Simulation summary

formula, symmetry, case, theory, "computed direct gap Eg,dir [eV]", expt.
(11-20)-oriented ordered PbS0.5Se0.5 surface, "R-3m, rhombohedral", 8.6 Å slab, HSE06@PBE, 1.871, "bulk PbS0.5Se0.5 (alloy, Fm-3m): band gap 0.33 eV (300 K)"
ordered Sn0.5Si0.5O2, "Cmmm, orthorhombic", -, HSE06@PBE, 4.058, -